DFT results

| compound | space group | system | functional | remark | computed energy band gap [eV] | lab value |
|---|---|---|---|---|---|---|
| Au$_2$LaSi$_2$ | No. 139 | (100) facet, 8.8-Å-thick slab | GGA-PBE | - | 0.0 | - |
| HfO2 | Pca21 | (100) surface, 7.9 Å film | HSE06@PBE | - | 5.9 | bulk HfO2 (phase not stated): band gap 6.0 eV |
| NiPtSi$_2$ | No. 99 | (110) facet, 9.2-Å-thick slab | RPBE | - | 0.0 | - |
| MgZnO2 | P3m1 | (11-20) surface, 8.2 Å film | HSE06@PBE | - | 3.9 | MgZnO2 (alloy, P63mc): band gap 4.5 eV (film) |
| palladium monosilicide (PdSi) | No. 129 | (001) facet, 20.1-Å-thick slab | PW91 | - | 0.0 | bulk PdSi (B31, Pnma): band gap 0 eV (a metal, no gap) |
| BP | P-6m2 | sheet, 2 layers | LDA | - | 0.7 | bulk BP (F-43m): band gap 2.0 eV (300 K) |
| BiSb | R3m | (11-20) surface, 11.0 Å film | GGA-PBEsol | doubtful: the gap is so narrow that the bands may be crossed or inverted | 0.1 | - |
| vacancy-ordered double perovskite cesium hexachlorotellurate | - | - | HSE | - | 3.6 | optical gap 3.15 eV (powder, 300 K, UV-vis absorption) |
| PbBr2 | R-3m | - | HSE06@PBE | - | 3.3 | PbBr2 (Pnma): optical gap 3.93 eV (8 K, two-photon excitation spectroscopy) |
| Al$_3$Cu | No. 166 | (010) facet, 5.6-Å-thick slab | GGA-PBEsol | - | 0.0 | - |
| Al$_4$GeO$_8$ | No. 12 | (001) facet, 7.6-Å-thick slab | PBE0@PBE | - | 4.4 | - |
| ordered ZnS$_{0.5}$Se$_{0.5}$ | No. 156 | (11$\bar{2}$0) facet, 3.9-Å-thick slab | HSE06@PBE | - | 3.9 | - |
| ordered Zr$_{0.5}$Ti$_{0.5}$PCl | No. 6 | ultrathin sheet, number of layers: 1 | r²SCAN+D3(BJ) | - | 1.9 | - |
| iron (Fe) | No. 229 | (111) facet, 12.7-Å-thick slab | GGA-PBEsol | - | 0.0 | bulk Fe (Im-3m): band gap 0 eV (a metal, no gap) |
| ZnLi | No. 65 | - | GGA-PBEsol | - | 0.0 | - |
| TiO2 | Pnma | (010) surface, 5.5 Å film | HSE | - | 5.2 | bulk TiO2 (phase not stated): band gap 3.3 eV |